Simulation summary

| Compound | Space group | Case | Theory | Remark | Result | experiment |
|---|---|---|---|---|---|---|
| ZnZrO3 | #148 | - | DFT-HSE06 | - | calculated E_g^dir 5.718 eV; harmonic mean of the directional hole effective masses 1.566 m_0 | - |
| GaAl2P2As | I-4m2 | - | DFT-HSE06 | - | calculated E_g^dir 2.520 eV | - |
| Ba2Cd2As2O | I4/mmm | on the lattice of Ba2Mg2As2O | DFT-HSE06 | doubtful | calculated E_g^dir 0.399 eV | - |
| InSbS3 | Cmc21 | - | HSE06+D3(BJ) | - | calculated E_g^dir 1.767 eV; harmonic mean of the directional hole effective masses 0.490 m_0 | - |
| InGaO3 | #36 | - | HSE06+D3(BJ) | - | calculated E_g^dir 3.487 eV | InGaO3 (β-Ga2O3 type, C2/m): band gap 3.3 eV (approximate) |
| BiSb3Se4Te2 | #8 | - | r2SCAN0 | - | calculated E_g^dir 1.132 eV | - |
| In3Ga3SSe5 | #8 | - | HSE06+D3(BJ) | - | calculated E_g^dir 1.520 eV | - |
| Ca6S5Se | C2/m | -3% uniaxial strain along [100] | GW (G0W0@PBEsol) | - | calculated E_g^dir 4.426 eV | - |
| B2NP | #122 | +1% uniaxial strain along [100] | M06-SX | - | calculated E_g^dir 3.286 eV | - |
| SnSc4S7 | #164 | - | DFT-HSE06 | - | calculated E_g^dir 2.299 eV | - |
| Al3GaO6 | Pc | - | DFT (LDA) | - | calculated E_g^dir 4.462 eV | Al3GaO6 (alloy, R-3c): band gap 7.88 eV (film, XPS energy-loss onset) |
| Ga4AlSb5 | Imm2 | +6.75% shear strain between [001] and [010] | DFT-HSE06 | - | calculated E_g^dir 0.662 eV; E(ε) − E(0) 17.86 meV/atom; shear stress τ 2.919 GPa | Al0.2Ga0.8Sb (alloy, F-43m): band gap 0.94 eV (300 K, cast ingot, p-type 8.6e17 to 2.8e18 cm-3, optical) |
| Ca2LaTaO6 | #12 | - | DD-r2SCANH | - | calculated E_g^dir 6.176 eV | - |
| Ba2AlNbO6 | #225 | +3% uniaxial strain along [111], other dimensions held | DFT-HSE06 | - | calculated E_g^dir 4.324 eV | - |
| ZnGaAsS | #160 | +2.25% biaxial strain in the (0001) plane | DFT-r2SCAN | - | calculated E_g^dir 1.389 eV | - |
| SrAl2O4 | #62 | at 5 GPa | r2SCAN+rVV10 | - | calculated E_g^dir 5.187 eV | SrAl2O4 (P21) at ambient pressure: optical gap 6.5 eV (onset of fundamental absorption in VUV spectra) |
| Ag3TiF7 | #8 | - | DFT-HSE06 | - | calculated E_g^dir 4.005 eV | - |
| ordered Cd0.5Zn0.5Te | #115 | - | evGW0@PBEsol | - | calculated E_g^dir 1.647 eV | - |
| SnGeSi4 | P3m1 | - | rMGGAC | - | calculated E_g^dir 1.002 eV | - |
| BeZn3S4 | #215 | - | DFT-HSE06 | - | calculated E_g^dir 4.036 eV | - |
| Cs2CaMgAs2 | P-4m2 | - | DFT-HSE06 | - | calculated E_g^dir 1.979 eV | - |
| Rb2LiIrO6 | Fm-3m | - | GW (G0W0@r2SCAN) | - | calculated E_g^dir 1.451 eV; 50th-percentile optical transition energy 3.049 eV | - |
| GaAlPSb | #25 | +3% biaxial strain in the (010) plane | MS0 | doubtful: the gap is so narrow that the bands may be crossed or inverted | calculated E_g^dir 0.292 eV | - |
| ZnTe | - | - | OFR2 | - | calculated E_g^dir 1.564 eV | band gap 2.3 eV (300 K) |